Computed values

We ran GGA-PBE on rhombohedral TiBaO3 and found that its structural energy difference relative to the P4mm form is -2.54 meV per atom. When VSc (R-3m) is calculated with GGA-PBE (remark: doubtful), the atomic volume is 18 Å^3/atom. We ran GGA-PBEsol on TiMg4SiO8 (P3m1) (remark: without LO-TO splitting) and found that its maximum zone-center phonon frequency (no LO-TO splitting) is 914 cm^-1. Experimentally, unstrained SiC (P63mc) has a volume of 10.34 Å³/atom (diffraction). When 2H-SiC ((0001) plane strained biaxially by -2%) is calculated with GGA-PBE, the atomic volume is 10 Å^3/atom. We ran PET-MAD-S 1.6 (machine-learned potential) on NbTaAsP (Imm2) and found that its E_form is -0.9 eV per atom. We ran GGA-PBE on In7PAs3Sb3 (Imm2) ((001) plane strained biaxially by -2%) and found that its atomic volume is 31 Å^3/atom. We ran LDA on Ru3LaGeSi (P6/mmm) and found that its computed bandgap energy is 0.0 eV. When Ga2NP (P-4m2) is calculated with GGA-PBE (remark: doubtful), the harmonic average of the effective mass of holes over crystal directions is 0.168 m₀. When Re2W2SSe7 (P3m1) (with the lattice vectors of W2Sn2SSe7) is calculated with r²SCAN, the electronic density of states near the Fermi level (within about 0.4 eV) is 0.331 states/eV per atom. We ran PET-OMat-S (machine-learned potential) on MnRuCo2Pb2 (P-3m1) and found that its atomic volume is 16 Å^3/atom. When Cd3B2Pb3C2 (P-6m2) is calculated with LDA, the electronic density of states near the Fermi level (within about 0.2 eV) is 0.428 states/eV per atom. When Sr2ScNbO6 (P4/mmm) is calculated with GGA-PBEsol, the E_form is -3.2 eV per atom. We ran PBE+D3(BJ) on BiSbSe3 (Cm) (at 6 GPa) and found that its largest Se–ligand distance in the first coordination shell is 2.985 Å and its relative volume variation is -11.66 %. We ran PBE+D3(BJ) on ZnHgS2 (P3m1) ((10-10)-plane biaxial strain: +1%, cell clamped out of plane) (remark: without LO-TO splitting) and found that its maximum zone-center phonon frequency (no LO-TO splitting) is 320 cm^-1. We ran r²SCAN on spinel Cr2CoO4 (Fd-3m) and found that its max. atomic spin moment ms is 2.846 μ_B. As measured, ZrSSe (P-3m1) has a band gap of 1.46 eV (single crystal, n-type, approximate). We ran HSE06@PBE on ZrSSe (P2/m) and found that its computed bandgap energy is 1.1 eV. When MoCoTa (P3m1) is calculated with AM05 (remark: doubtful: it includes the strain energy of another functional's geometry), the E_form is 0.2 eV per atom. We ran SevenNet-l3i5 (machine-learned potential) on NbTi3N4 (Pm-3m) and found that its G_Hill is 122.3 GPa, its Hill Young's modulus EH is 323.1 GPa, its elastic tensor component C11 is 533.0 GPa, its elastic tensor component C12 is 184.4 GPa, its elastic tensor component C44 is 96.20 GPa and its Poisson's ratio (Voigt–Reuss–Hill average) is 0.321. When In2Ga2AlAs5 (R3m) (+3% biaxial strain in the (0001) plane) is calculated with PET-MAD-S 1.6 (machine-learned potential), the atomic volume is 26 Å^3/atom. When InNaF4 (R-3m) is calculated with HSE06@PBE, the computed bandgap energy is 6.4 eV. When NbTaLi2O6 (C2/m) is calculated with LDA (remark: doubtful), the CBM effective mass is 3.66 m₀. We ran r²SCAN on Ni4N (Pm-3m) ((110) plane strained biaxially by +1%) and found that its net spin moment is 0.4 μ_B/atom. We ran PBE0 on HgZn3SeSTe2 (P3m1) and found that its computed lowest direct band-gap energy E_dir is 0.883 eV. We ran HSE06@PBE on a sheet of WS2 (ε_biax = +1.6% in plane) and found that its computed lowest direct band-gap energy E_dir is 2.084 eV.